Calculated properties

formula	space group	case	functional	remark	result	measured
ZrSe3	#63	P = 2 GPa	HSE06+D3(BJ)	-	computed VBM–CBM gap 0.74 eV	ZrSe3 (ZrSe3 type, P21/m) at ambient pressure: optical gap 1.2 eV (optical absorption)
Pb2SnS3	#38	-1% uniaxial strain parallel to [001]	DFT-HSE06	-	computed minimum direct energy gap 1.224 eV	-
HfZrTi2Mn2Ru2	#115	-	DFT-PBEsol	-	elastic stiffness constant C33 357.4 GPa; elastic stiffness constant C44 62.12 GPa; maximum local spin moment 0.473 μ_B; Poisson's ratio (Hill) 0.316; polycrystalline P-wave velocity 5.645 km s⁻¹; aggregate shear-wave velocity VS 2.926 km s⁻¹	-
Au2CuAgIn4Te8	#38	-	N12	-	ΔEf -0.19 eV per atom	-
ZrSeS	P-4m2	-0.5% uniaxial strain along [100]	DFT-PBEsol	-	strain energy per atom 0.150 meV/atom; uniaxial stress (tension positive) -0.357 GPa	-
Ti2RuAl2	R3m	-	DFT-PBEsol	-	near-Fermi-level density of states (DOS, window half-width ≈ 0.2 eV) 0.740 states/eV per atom	-
LiCoN	Pmn21	+4.5% biaxial strain in the (010) plane, other dimensions held	DFT-HSE06	-	computed VBM–CBM gap 0.00 eV	-
AgCu2PSe4	#111	-	DFT-PBEsol	-	elastic stiffness constant C11 15.48 GPa; elastic stiffness constant C12 20.19 GPa; elastic stiffness constant C13 16.12 GPa; elastic stiffness constant C33 45.33 GPa; elastic stiffness constant C44 6.62 GPa	-
BeAg2SiTe4	I-42m	-	SCAN0	-	computed VBM–CBM gap 1.69 eV	-
Sn3O4	P21/c	+3% biaxial strain in the (100) plane	rev-vdW-DF2	-	atomic volume 17.5 Å3/atom	-
TmCuGe	#186	-2.4% uniaxial strain parallel to [11-20]	DFT-HSE06	-	near-Fermi-level density of states (DOS, window half-width ≈ 0.2 eV) 0.195 states/eV per atom; spin polarization near EF 22.06 %; maximum local spin moment 2.007 μ_B	-
HBr3	#11	-	rev-vdW-DF2	-	average first-shell bond length around the Br site 2.055 Å	-
Li2InGaSe4	#121	-	GW (G0W0@r²SCAN)	-	computed minimum direct energy gap 2.110 eV	-
Cd2Be2SeTe3	P3m1	-	SevenNet-l3i5 (machine-learned potential)	-	ΔEf -0.36 eV per atom	-
Ni2Cu4Al	#160	-1.6% equibiaxial strain in (0001)	PET-OMat-S (machine-learned potential)	-	strain energy per atom 5.490 meV/atom; ⟨σ∥⟩ (tension positive) -4.825 GPa	-
Cd3SbI3	#6	-	optB88-vdW	-	CBM effective mass 0.14 m0	-
Lu2MoWN6	#146	-	DFT-r2SCAN	doubtful	hole eff. mass (directional harmonic avg.) 0.930 m0	-
Au3BrI2	Imm2	-	DFT (LDA)	-	atomic volume 29.8 Å3/atom	-
La4IrSeS2	#10	+2.4% uniaxial strain parallel to [001]	vdW-DF2	-	computed VBM–CBM gap 0.00 eV	-
CuAl3As2S2	#115	-	PET-OMat-S (machine-learned potential)	-	ΔEf -0.62 eV per atom	-
MoSi2-type Zr2Cu	-	-	MACE-MPA-0 (machine-learned potential)	-	ΔEf -0.14 eV per atom	formation enthalpy -32.85 kJ/mol (high-temperature calorimetry)
IrCo4Ni2	#160	(0001) in-plane biaxial strain of -3%, no out-of-plane cell relaxation	BEEF-vdW	-	net magnetic moment μ 1.16 μB per atom	-
Cd5ZnSSe5	P3m1	-1% biaxial strain in the (0001) plane	WC	-	computed VBM–CBM gap 0.57 eV	-
MgS	#63	-	AFQMC	-	cohesive energy per atom 3.864 eV per atom	MgS (Fm-3m): cohesive energy 739 kJ/mol (heats of formation)
AsFBr2	#8	in the AsFCl2 lattice	DFT (LDA)	-	hole eff. mass (directional harmonic avg.) 1.207 m0	-
BaNiCu2	#160	(0001) in-plane biaxial strain of +2%, no out-of-plane cell relaxation	DFT-PBEsol	-	near-Fermi-level density of states (DOS, window half-width ≈ 0.2 eV) 0.565 states/eV per atom; mean carrier speed at the Fermi energy 4.904 10⁵ m/s; strain energy per atom 9.142 meV/atom; ⟨σ∥⟩ (tension positive) 3.659 GPa	-
Bi2ScS4I	#12	-	HLE17	doubtful	hole eff. mass (directional harmonic avg.) 0.608 m0	-
Li7TaO6	#146	-	DFT-PBEsol	-	median optical transition energy 8.467 eV	-
VSiC2	#156	+1% axial strain along [11-20] at fixed cross-section	OFR2	-	near-Fermi-level density of states (DOS, window half-width ≈ 0.4 eV) 0.376 states/eV per atom	-
Y4HfN5	I4/m	-	DFT-PBEsol	-	near-Fermi-level density of states (DOS, window half-width ≈ 0.2 eV) 0.137 states/eV per atom	-
Re2AlGaSi2	#51	-	DFT-PBEsol	-	computed VBM–CBM gap 0.29 eV	-
Pt3Ni3Cd2	#47	-	mBEEF	-	computed VBM–CBM gap 0.00 eV	-